[HSE] Na₂Ga₂S₂TeSe [Pm], with the lattice vectors of In₂Ga₂S₂TeSe: theoretical smallest direct gap = 1.606 eV
[GGA-PBEsol] ordered Sn₀.₃₇₅Si₀.₁₂₅Ge₀.₅ [Amm2], biaxial ε_∥ = +1%, (100) plane: theoretical band gap = 0.00 eV
[GGA-PBEsol] Sr6Te4SSe [C2/m]: longitudinal speed of sound in a polycrystal = 3.879 km/s, transverse speed of sound in a polycrystal = 2.265 km/s, elastic Debye temperature = 232.3 K
[rev-vdW-DF2] Sr₂Pt₂Al [Immm], with the lattice vectors of Sr₂Pt₂Sn: density of states within about 0.2 eV of the Fermi level = 0.453 states/eV per atom
[GGA-PBEsol] V₂Al₃ [C2/m], uniaxial ε_[001] = +2%, ε_⊥ = 0: lowest optical phonon at the zone centre (negative if imaginary) = 184.4 cm⁻¹
[optB88-vdW] tungstenite (tungsten disulphide) [P6₃/mmc] (remark: without LO-TO splitting): top optical phonon = 431 cm⁻¹ [lab value: highest zone-centre phonon 438 cm⁻¹ (at 300 K, by infrared reflectance, on a pressed pellet)]
[GGA-PBEsol] SrO [P63/mmc]: mean electronic relative permittivity = 3.988, long-wavelength refractive index (mean over directions) = 1.997, birefringence (extraordinary less ordinary index) = 0.051 [lab value: SrO (Fm-3m): refractive index 1.87 (at 589.3 nm, 293 K); SrO (rock-salt, Fm-3m): electronic permittivity 3.45]
[MACE-MPA-0 (machine-learned potential)] Pd [Fm-3m], -0.8% uniaxial strain along [111]: volume = 15.5 Å³ per atom [lab value: unstrained Pd (Fm-3m): volume 14.71 Å³/atom (diffraction)]
[PET-OMat-S (machine-learned potential)] AgCuZnSiSe4 [I-4]: shear modulus (Hill average) = 21.66 GPa, Young's modulus (Hill average) = 57.62 GPa, elastic constant C11 = 75.27 GPa, elastic constant C12 = 44.02 GPa, elastic constant C13 = 48.50 GPa, elastic constant C33 = 76.07 GPa
[MACE-MPA-0 (machine-learned potential)] TaPt₂ [Cmcm]: volume = 16.3 Å³ per atom [lab value: volume 15.90 Å³/atom (diffraction)]
[GGA-PBEsol] Ti₂TaAl₅ [Pmmm]: bulk modulus = 127 GPa
[optPBE-vdW] Nb₂CuSn [P4/mmm]: energy of formation = -0.04 eV per atom